DFT results

According to HSE06, the (11-20) face of hexagonal SrHgPb (P6_3mc, hexagonal) (7.5 Å film) has a theoretical energy band gap of 0.28 eV.

According to HSE06, a (100)-oriented film of CoGe2 (about 7 Å thick, with Ni for the outermost Co) has a theoretical energy band gap of 0.00 eV.

At the HSE06 level, the (100) face of tetragonal CaPdAuAg (I-4m2, tetragonal) (6.3 Å film) shows a theoretical energy band gap of 0.00 eV.

At the r²SCAN+SOC level, the (100) face of B11 TiAu (8.3 Å film) shows a theoretical energy band gap of 0.00 eV.

According to HSEsol, a (010)-oriented film of BeZnS2 (about 12 Å thick ({10-10} on the underlying hexagonal axes)) has a theoretical energy band gap of 4.15 eV.

According to HSE06, the (101) surface of TiNiGe2 (P4/nmm) (10.1 Å film) has a theoretical energy band gap of 0.00 eV.

In the lab, CaSb2O6 (P-31m) shows a band gap of 5.0 eV (powder, optical). At the PBEsol level, PbSb2O6-type CaSb2O6 shows a theoretical energy band gap of 2.97 eV.

According to HSE06, the (11-20) surface of Sc4Pd2NiZn (R-3m) (11.5 Å film) has a theoretical energy band gap of 0.00 eV.

According to HSE12, tetragonal SrMg6Al2 (P4/mmm, tetragonal) has a theoretical energy band gap of 0.00 eV.

At the HSE12 level, monoclinic Sc8AgGa2 (C2/m, monoclinic) shows a theoretical energy band gap of 0.00 eV.

At the LDA level, rhombohedral Y2SiSe (R-3m, rhombohedral) shows a theoretical energy band gap of 0.00 eV.

According to MS1, the (100) face of orthorhombic Cu2SnS3 (Cmc2_1, orthorhombic) (11.4 Å film) has a theoretical energy band gap of 0.45 eV.

At the vdW-DF-cx level, rhombohedral Hf3ZrC2N2 (R3m, rhombohedral) shows a theoretical energy band gap of 0.00 eV.

At the HSE06+D3(BJ) level, a 2D sheet of rhombohedral HfTiSnS6 (R3, rhombohedral) (1 layer) shows a theoretical energy band gap of 1.36 eV.

At the LDA level, the (11-20) surface of CdGaAsS (R3m) (8.1 Å film) shows a theoretical energy band gap of 1.48 eV.

According to HSE06+D3(BJ), monoclinic Ga2S5 (C2/m, monoclinic) has a theoretical energy band gap of 2.16 eV.